Computed values

crystal & space group & case & method & remark & result & experiment \\
\hline
CdAs2O6 & P-31m & - & WC & - & m$_e$* 0.24 m_0 & - \\
Ba2MnNbO6 & I4/mmm & - & r2SCAN meta-GGA & - & magnetic moment 0.00 Bohr magnetons per atom & - \\
CuPt-ordered AlInP$_2$ & - & - & DFT (PBE) & - & calculated minimum direct energy gap 1.419 eV & In0.5Al0.5P (zincblende random alloy, F-43m): smallest direct gap = 2.6 eV (film, low-temperature optical absorption) \\
Mn$_2$PCl & P3m1 & - & PET-OMat-S (machine-learned potential) & not the ground state; doubtful: it relaxed to a cell whose proportions differ from the given one's by over 8% & bulk modulus K 22 GPa & - \\
Ge$_2$As$_2$STe$_4$ & R3m & (0001) plane strained biaxially by +1% & rev-vdW-DF2 & - & calculated minimum direct energy gap 0.443 eV & - \\
SnZr$_2$Se$_6$ & - & ultrathin sheet & BLYP & - & VBM depth below vacuum 5.45 eV & - \\
Au & I4/mmm & - & r2SCAN meta-GGA & - & single-crystal elastic constant C33 169.7 GPa; single-crystal elastic constant C44 33.20 GPa; Poisson's ratio (Hill) 0.437; v$_L$ (polycrystal) 3.140 km s⁻¹; v$_t$ (polycrystal) 1.049 km s⁻¹; elastic Debye temperature θ$_D$ 136.1 K & Au (Fm-3m): Poisson's ratio = 0.44 (polycrystal, 295 K); Au (phase not stated): longitudinal speed of sound = 3.24 km/s (plate (bulk) velocity), transverse speed of sound = 1.2 km/s (hard drawn, isotropic), Debye temperature = 165 K (value at absolute zero) \\
NbTaAsSb & Pc & - & PET-OMat-S (machine-learned potential) & - & wavenumber of the lowest-lying optical phonon at the Brillouin zone centre (negative if imaginary) 79.43 cm-1 & - \\
RePC & Pmm2 & - & DFT (PBE) & - & formation energy 0.69 eV atom⁻¹ & - \\
CsCl-type CoSi & Pm-3m & - & DFT (PBEsol) & - & magnetic moment 0.24 Bohr magnetons per atom & - \\
bayerite H$_3$AlO$_3$ & - & (100) plane strained biaxially by -3% & PBE+D3(BJ) & - & calculated bandgap 5.86 eV & - \\
geikielite (MgTiO3) & R-3 & - & DFT (PBEsol) & doubtful & m$_e$* 3.33 m_0 & - \\
Nb2TiMoS8 & Cm & - & MACE-MPA-0 (machine-learned potential) & - & formation energy -0.76 eV atom⁻¹ & - \\
Co$_2$Fe$_5$ & Fmmm & (001) plane strained biaxially by +1.2% & EAM (force field) & - & ΔE vs. the undeformed cell 3.419 meV/atom; average in-plane normal stress (+ tensile, − compressive) 3.858 GPa & - \\
SrPbTi2O6 & P4/mmm & - & r2SCAN meta-GGA & doubtful & m$_e$* 0.67 m_0 & - \\
In$_2$AuNi & C2/m & - & DFT (PBE) & doubtful: it includes the strain energy of another functional's geometry & formation energy -0.13 eV atom⁻¹ & - \\
anti-CdI2-type Ti$_2$O & P$\bar{3}$m1 & (0001) plane strained biaxially by -3% & DFT (PBE) & - & lattice parameter a 2.890 Å; cell length c 4.910 Å; calculated density 5.224 g/cm3; avg. NN distance r$_{NN}$ 2.135 Å; minimum distance from O to its nearest neighbors 2.135 Å; maximum distance from O to its first-shell neighbors 2.135 Å & unstrained Ti2O (anti-CdI2 type, P-3m1): a = 2.96 Å (298 K); unstrained Ti2O (hexagonal, P-3m1): density = 5 g/cm³ (X-ray density) \\
InTi & P4/mmm & - & DFT (PBE) & - & formation energy -0.16 eV atom⁻¹ & - \\
CoIrSi$_2$ & Pmc2$_1$ & - & MACE-MPA-0 (machine-learned potential) & - & average volume per atom 13.0 A^3/atom & - \\
Ga3AlN4 & Pm & +1.2% uniaxial strain along [010] & GFN1-xTB (tight binding) & - & average volume per atom 12.9 A^3/atom & - \\
beta-pyrochlore Os$_2$CsO$_6$ & - & (001) plane strained biaxially by -3% & PET-OMAD-S (machine-learned potential) & - & average volume per atom 13.9 A^3/atom & - \\
Al$_5$P$_2$As$_3$ & R3m & (0001) plane strained biaxially by +1% & DFT (PBE) & - & hole effective mass m$_h$* harmonically averaged over directions 0.273 m_0; ΔE vs. the undeformed cell 2.144 meV/atom; average in-plane normal stress (+ tensile, − compressive) 1.571 GPa & - \\
In2BPSb2 & C2/m & - & DFT (PBE) & - & formation energy 0.23 eV atom⁻¹ & - \\
MoNbSSe$_3$ & P3m1 & (0001) plane strained biaxially by +1% & rev-vdW-DF2 & - & lattice parameter a 3.372 Å; cell length c 12.68 Å; calculated density 6.090 g/cm3; avg. NN distance r$_{NN}$ 2.539 Å; minimum distance from Mo to its nearest neighbors 2.448 Å; maximum distance from Mo to its first-shell neighbors 2.564 Å & - \\
ZrPtSi & Pnma & +3% biaxial strain in the (001) plane & DFT (PBEsol) & - & wavenumber of the lowest-lying optical phonon at the Brillouin zone centre (negative if imaginary) 70.08 cm-1 & - \\
Ni4MgGe & P-6m2 & at 10 GPa & DFT (PBEsol) & - & density of states N(E) averaged over approximately E$_F$ ± 0.2 eV 0.590 states/eV per atom & - \\
BeKN & Cmce & - & vdW-DF2 & doubtful & hole effective mass m$_h$* harmonically averaged over directions 1.268 m_0 & - \\
zincblende AlP & - & +0.75% [110]/[001] shear strain & r2SCAN meta-GGA & - & calculated minimum direct energy gap 3.903 eV & unstrained AlP (F-43m): smallest direct gap = 3.62 eV \\
GeS & P6$_3$mc & - & PW91 & doubtful: it includes the strain energy of another functional's geometry & energy relative to the rock-salt phase 123.3 meV/atom & - \\
zinc-blende SiGe & F-43m & at 4 GPa & GW (G0W0 from LDA) & - & calculated minimum direct energy gap 3.001 eV & - \\
FeCrLa$_2$O$_6$ & Fm$\bar{3}$m & - & DFT (PBE) & not the ground state & formation energy -2.48 eV atom⁻¹ & - \\
NiPS3 & C2/m & -1% biaxial strain in the (001) plane & SCAN & - & highest spin magnetic moment among all atomic sites 1.363 μ_B & unstrained NiPS3 (monoclinic layered honeycomb, C2/m): ordered moment = 1.05 μB (for Ni, quoted from earlier experiment) \\